crystal	space group	case	expt.	theory	remark	result
Y3TaO7	Cmcm	-3% biaxial strain in the (010) plane	-	PBEsol	-	calculated band gap 3.2 eV
AuSn	R-3m	-	AuSn (Δ, P63/mmc): formation enthalpy = -30.45 kJ/mol (273 K)	PET-MAD-S 1.6 (machine-learned potential)	-	heat of formation 0.0 eV/atom
AgCd₂SbSe₄	Cm	-	-	mBJ	doubtful	electron effective mass m* 0.72 m_e
Si6H14O5	C2	at 3 GPa	-	HLE16	-	electron effective mass m* 1.28 m_e
CsNaOsO₄	I4̄	-1% uniaxial strain along [001]	-	PBEsol	-	energy relative to the unstrained structure 0.176 meV per atom; longitudinal stress in uniaxial tension (+) or compression (−) -0.168 GPa
NbCoSi	F4̄3m	on the lattice of MoCoSi	-	LDA	-	max. atomic spin moment ms 0.000 μB
CoI₃	C2/m	-0.8% uniaxial strain along [010]	-	r2SCAN+rVV10	-	largest I–ligand distance in the first coordination shell 2.593 Å; mean ε_trans 0.123 %
WIr₅Al₄	P4/mmm	-	-	r2SCAN	-	heat of formation -0.9 eV/atom
magnesium telluride (MgTe)	P3̄m1	-	MgTe (P63mc): volume = 33.00 Å³/atom (diffraction)	rev-vdW-DF2	-	V/N 33 Å³ per atom
ZrVCu₂Sn₄	P4mm	on the lattice of ZrVCu2Ge4	-	PBEsol	-	near-Fermi-level density of states (DOS, window half-width ≈ 0.2 eV) 0.280 states/eV per atom; G_VRH 101.6 GPa; VRH-averaged elastic modulus E 270.6 GPa; C11 385.0 GPa; C12 298.7 GPa; C13 196.2 GPa
Pt4PdNi	Cmmm	-	-	MACE-MPA-0 (machine-learned potential)	-	lowest optical phonon frequency at Γ (imaginary shown as negative) -35.55 cm^-1
Sr₄Pb₃O₁₀	I4/mmm	-	-	TPSS	doubtful: the gap is so narrow that the bands may be crossed or inverted	calculated band gap 0.1 eV
NaLi2Y3S6	C2/m	-	-	PBEsol	-	V/N 21 Å³ per atom
Mn₈CoNi₃Al₄	P4̄3m	-	-	SOGGA	doubtful	calculated band gap 0.0 eV
Pb4CdS5	I4	-	-	rMGGAC	-	calculated band gap 1.4 eV
CoNi₃Se₄	P4̄3m	-	-	MACE-MPA-0 (machine-learned potential)	-	longitudinal sound velocity vl (polycrystalline) 3.243 km s⁻¹; transverse wave speed cT in a polycrystalline solid 1.760 km s⁻¹; Debye characteristic temperature from elastic data 219.8 K
SnPb₂STe₂	C2/c	-	-	HSE12	doubtful: it includes the strain energy of another functional's geometry	energy per atom referenced to the Imm2 atomic arrangement 6.669 meV per atom
Cu₂PbAs₂	I4̄2d	-	-	PBEsol	-	calculated band gap 0.0 eV
ordered HfZr₀.₂₅Ti₀.₇₅O	Cm	+1.6% biaxial strain in the (010) plane	-	r2SCAN	-	near-Fermi-level density of states (DOS, window half-width ≈ 0.4 eV) 0.322 states/eV per atom; avg. in-plane stress (+ = tension) 5.785 GPa
cubic potassium niobate	-	at 16 GPa	-	MVS	-	electron effective mass m* 0.40 m_e
LiH₃N₃C₃Se₃Cl	R3m	-	-	HSE06	-	heat of formation -0.1 eV/atom
CdGeI₄	C2/m	-	-	r2SCAN+rVV10	-	heat of formation -0.8 eV/atom
CeZnCd	P6̄2m	-	-	MACE-MPA-0 (machine-learned potential)	-	C44 39.60 GPa; Poisson's ratio (Hill) 0.266; longitudinal sound velocity vl (polycrystalline) 3.377 km s⁻¹; transverse wave speed cT in a polycrystalline solid 1.908 km s⁻¹; Debye characteristic temperature from elastic data 220.4 K
CuInSiTe₄	I4̄	-	-	PBEsol	-	V/N 30 Å³ per atom